Calculated properties

When tin at the lithium position (Sn(Li)) in α-lithium oxide (sublattice concentration 1/16) is calculated with B3LYP (remark: doubtful), the calculated widest gap in the density of states around EF is 1.323 eV. As measured, undoped Li2O (Fm-3m) has a band gap of 8.0 eV.
We ran r2SCAN meta-GGA on In3Sc2Te6Y [No. 12] and found that its avg. distance from Sc to its 6 NNs is 2.973 Å.
We ran HSE06 hybrid DFT on a neutral arsenic vacancy (V(As)) in AsBiCs2Sr2 [No. 99] (24-atom supercell, referenced to the pure elements) and found that its defect formation energy is 3.8 eV.
We ran r2SCAN meta-GGA on AgAuLiO4P [No. 82] and found that its E_form is -1.5 eV atom⁻¹.
We ran DFT (PBEsol) on a neutral zirconium vacancy (V(Zr)) (12-fold site) in Co4Ge2Si2Zr3 [No. 71] (33-atom supercell, referenced to the pure elements) and found that its defect formation energy is 4.5 eV.
We ran HSE06 hybrid DFT on a (110) film of Ti4FeNi (about 8 Å thick, with Co for the outermost Fe) and found that its electronic density of states near the Fermi level (within about 0.2 eV) is 0.773 states/eV per atom.
When a TaW5(100) slab [No. 12] (t_film = 14.3 Å) is calculated with BEEF-vdW (remark: doubtful: it includes the strain energy of another functional's geometry), the surface formation energy is 4.2 J m⁻².
When a La2PPt2Sb(11-20) slab [No. 156] (t_film = 6.6 Å) is calculated with HSE06 hybrid DFT (remark: doubtful: this k-mesh is coarse for a metal), the valence band maximum below the vacuum level is 3.9 eV.
When a FMg2N(001) slab [No. 141] (t_film = 7.5 Å) is calculated with PET-OMAD-S (machine-learned potential), the surface formation energy is 0.9 J m⁻².
We ran HSE06 hybrid DFT on a neutral antimony vacancy (V(Sb)) (next to 3 Al and 1 Ga) in Al4GaSb5 [No. 82] (30-atom supercell, referenced to the pure elements) (remark: doubtful: it includes the strain energy of another functional's geometry) and found that its defect formation energy is 4.0 eV.
When Cd4HgS3Se2 [No. 44] is calculated with DFT (PBEsol) (remark: without LO-TO splitting), the top zone-centre optical mode is 284 cm-1.
We ran HSE06 hybrid DFT on a (100) film of CoIr3 (approximately 8 Å thick) and found that its calculated band gap is 0.0 eV.
We ran HISS on Ta2Co3Si [P63/mmc] and found that its electronic density of states near the Fermi level (within about 0.4 eV) is 0.501 states/eV per atom.
When strontium at the rubidium position (Sr(Rb)) (site 1 of 2) in BiBr6InRb2 [No. 146] (sublattice concentration 1/6) is calculated with MVS, the net magnetic moment of the simulation cell (spin only) is 1.004 μB and the largest single-site spin moment (m_max) is 0.476 μB.
When AlAs6Ga6InSb2 [No. 6] is calculated with r2SCAN meta-GGA, the cell volume per atom is 25 Å^3/atom.
When a neutral phosphorus vacancy (V(P)) (6-fold site) in CaP4Ru6 [No. 187] (33-atom supercell, referenced to the pure elements) is calculated with r2SCAN-L (remark: doubtful: it includes the strain energy of another functional's geometry), the defect formation energy is 4.2 eV.
When neutral interstitial xenon (Xe(i)) in BrLi10N3 [No. 187] (28-site supercell) is calculated with r2SCAN meta-GGA, the calculated widest gap in the density of states around EF is 1.818 eV and the calculated E_gap (HOMO-LUMO) is 1.818 eV.
When a Cu4Hf3Si2(10-10) slab [No. 189] (t_film = 5.4 Å) is calculated with r2SCAN meta-GGA, the surface formation energy is 2.4 J m⁻².
We ran PET-OMat-S (machine-learned potential) on a TaW(311) slab [No. 227] (t_film = 7.7 Å) and found that its surface formation energy is 3.2 J m⁻².
When Ag3Al2Cu [No. 156] is calculated with r2SCAN meta-GGA, the unit cell dimension a is 2.862 Å and the cell length c is 13.44 Å.
When an Al4NiPt2(10-10) slab [No. 166] (t_film = 4.8 Å) is calculated with r2SCAN+rVV10, the electronic density of states near the Fermi level (within about 0.2 eV) is 0.404 states/eV per atom.
We ran HSE06 hybrid DFT on the (110) surface of Ag4SnSb [P4/mmm] (5.2 Å film) and found that its vacuum work function is 4.5 eV.
We ran HSE06 hybrid DFT on the (110) surface of TaNbVW [F-43m] (9.0 Å film) (remark: doubtful: it includes the strain energy of another functional's geometry) and found that its surface formation energy is 2.7 J m⁻².
We ran PET-OMat-S+D3(BJ) (machine-learned potential) on Ga2InSSeTe [No. 8] and found that its bulk modulus K is 25 GPa.